Simulation summary

Li3Se2TaTe2 (space group Cmm2); PBEsol; formation energy -0.78 eV per atom
LuHf2Zr (space group Pmm2); SevenNet-0 (machine-learned potential); formation energy 0.06 eV per atom
CoIrRuTa (space group Pmmm); PET-OMat-S (machine-learned potential); formation energy -0.38 eV per atom
NbO8VW (space group Cm); PBEsol; formation energy -2.41 eV per atom
anti-Th3P4-type La4Sb3; vdW-DF-cx (remark: doubtful: it includes the strain energy of another functional's geometry); formation energy -1.14 eV per atom; vs experimental value: formation enthalpy = -832.1 kJ/mol (300 K, direct-reaction isoperibol calorimetry)
B2NSb (space group P-6m2); LDA; formation energy 1.54 eV per atom
GaLiO2 (space group P3m1); r2SCAN (remark: doubtful: it includes the strain energy of another functional's geometry); formation energy -2.05 eV per atom
CrFeTe2 (space group P-3m1); r2SCAN (remark: doubtful: it includes the strain energy of another functional's geometry); formation energy -0.01 eV per atom
PtCuSn2 (space group P-3m1); LDA; formation energy -0.36 eV per atom
Al2GaN4Sb (space group Pm); r2SCAN (remark: doubtful: it includes the strain energy of another functional's geometry); formation energy -0.58 eV per atom
Al4Te2SeS (space group P3m1); MACE-MPA-0+D3(BJ) (machine-learned potential); formation energy -0.50 eV per atom
SnO2 (space group P6422); PBEsol; formation energy -1.29 eV per atom; vs experimental value: SnO2 (cassiterite, P42/mnm): formation enthalpy = -580.8 kJ/mol, or -2.007 eV/atom (298 K)
P2S6Ti (space group Fdd2); revPBE (remark: doubtful: it includes the strain energy of another functional's geometry); formation energy -0.56 eV per atom
MoSeTe (space group P-6m2); LDA; formation energy -0.43 eV per atom
HfTe5, two-dimensional structure; LAK (remark: doubtful: it includes the strain energy of another functional's geometry); formation energy -0.35 eV per atom
HfIr4Sc (space group F-43m); PET-OMat-S (machine-learned potential); formation energy -0.71 eV per atom
Mg2S6SnZr (space group R3); PET-OMat-S (machine-learned potential); formation energy -1.09 eV per atom
Hf2Ag (space group Cmcm); PET-OMat-S (machine-learned potential); formation energy 0.08 eV per atom
NbO6Sr2Zr (space group P4/mmm), input structure in space group P4mm; PBE (remark: doubtful: it includes the strain energy of another functional's geometry); formation energy -3.05 eV per atom
C5Si4Ta (space group P3m1); PET-OMat-S (machine-learned potential); formation energy -0.11 eV per atom
GePt2Si (space group Pmc2_1); PBEsol; formation energy -0.61 eV per atom
AlAuClP (space group R3m); LDA (remark: doubtful: it includes the strain energy of another functional's geometry); formation energy -0.32 eV per atom
HfOsSi (space group P-62m); LDA; formation energy -0.89 eV per atom
AsBaCeNaO6 (space group F-43m); PBEsol; formation energy -2.36 eV per atom